First-principles data

OsTlOCl4 (space group C2/m), under biaxial strain of +1% in the (100) plane by rVV10 -> volume 22.5 Å3/atom
ordered Sb2Te2Se0.5S0.5 (space group P2/m) by rVV10 -> K0 35 GPa
CuNb2S6 (space group P-1) by MACE-MPA-0 (machine-learned potential) -> K0 34 GPa
MoSi2-type Ti2Pd (space group I4/mmm), -0.75% axial strain in the [100] direction by EAM (force field) -> volume 17.2 Å3/atom [experiment: unstrained Ti2Pd (I4/mmm): volume 16.00 Å³/atom (diffraction)]
Mo2GaC MAX phase (space group P6_3/mmc), +2% (0001) biaxial strain, out-of-plane dimension fixed by r²SCAN -> N(E) within ~0.2 eV of EF 0.567 states/eV per atom, E_strained − E_unstrained 13.05 meV per atom, average in-plane normal stress (+ tensile, − compressive) 7.597 GPa
columbite TiO2, +2.4% axial strain in the [010] direction by r²SCAN+D3(BJ)-ATM -> lowest Γ-point phonon frequency excluding acoustic modes (imaginary reported as negative) 148.1 cm^-1, average electronic part of the relative permittivity 6.622, mean long-wavelength refractive index 2.573 [experiment: unstrained TiO2 (P42/mnm): electronic permittivity 6.34 (average over crystal directions); unstrained TiO2 (phase not stated): refractive index 2.72 (powder, at 589 nm, pigment)]
HfAlC2 (space group P4/mmm) by PBEsol -> C13 113.3 GPa, C33 374.4 GPa, C44 86.43 GPa, Poisson's ratio νH in the Hill approximation 0.272, longitudinal wave velocity of the polycrystalline aggregate 6.557 km/s, shear sound speed (polycrystalline) 3.672 km/s
LaCuTe (space group P-6m2) by PET-OMat-S (machine-learned potential) -> volume 24.6 Å3/atom
ordered Ba0.5Ca0.5F2 (space group I4_1/amd), with the lattice vectors of SrCaF4 by r²SCAN -> lowest Γ-point phonon frequency excluding acoustic modes (imaginary reported as negative) 116.7 cm^-1
ordered Ga0.4Al0.6N (space group Imm2) by LDA -> volume 10.8 Å3/atom
Cd3HgZn2Te6 (space group P3m1), at 0.5 GPa by HSE06 -> lattice constant a 4.521 Å, c-axis lattice parameter 22.25 Å, density 6.047 g/cc, average nearest-neighbor distance 2.741 Å, shortest Zn–X distance (X in the first shell) 2.654 Å, longest Zn–neighbour distance in the first coordination sphere 2.726 Å
LaPtGe (space group I4_1md) by r²SCAN -> electron-phonon resistivity at 300 K 123.9 μΩ·cm